DFT results

CsK₂Ag₃Bi₂ (R3̄m) was studied in HSE06 hybrid DFT, where its calculated band gap equals 1.42 eV.
LaCeO₂I₂ (P4mm) was studied in r2SCAN+rVV10, where its effective density of states at the valence band edge at 300 K equals 1.2e+21 per cm³, its separation of the two highest valence bands in the VBM spin channel equals 2.33 eV and its depth of the opposite-spin valence-band top below the VBM equals 2.33 eV.
CaFe₂CmO₆ (P1̄) was studied in r2SCAN+U shifted to the HSE06 gap, where its refractive index n at 43° from [010] (λ = 589 nm) equals 1.51, its 589 nm refractive index for polarization 11° off the c-axis equals 1.46 and its n (λ = 589 nm, E at 41° to a) equals 2.51.
Within HSE06 hybrid DFT, pyrochlore ruthenate Eu₂Ru₂O₇ is found to have a calculated smallest direct gap of 1.50 eV.
Li3SmBi2 (P-3m1) was studied in r2SCAN meta-GGA, where its cell volume per atom equals 23.2 Å³ per atom. Measurements on it find a volume of 22.88 Å³/atom (200 K, diffraction).
Within r2SCAN meta-GGA, YAg₆F₁₂ (R3̄) is found to have a DOS(E_F) of 0.28 per eV per atom.
Within r2SCAN meta-GGA, Cs₃YTa₂O₈ (P3̄m1) is found to have an average Bader charge of Cs of 0.86 e, an average Bader charge of Y of 2.32 e, an average Bader charge of Ta of 2.75 e and an average Bader charge of O of -1.30 e.
Within r2SCAN meta-GGA, La₂Ag₃Al₅ (P4̄m2) is found to have a perceptual lightness L* of 84, an a* (CIELAB colour) of -3, a CIE b* of 4 and a chroma C* of 5.